How well do first-principles methods describe C8H8O2 (P-1)?

### Volume
| source | value | notes |
|---|---|---|
| r2SCAN+rVV10 | 8.84 Å³/atom | calculated |
| lab | 9.41 Å³/atom | 100 K, diffraction |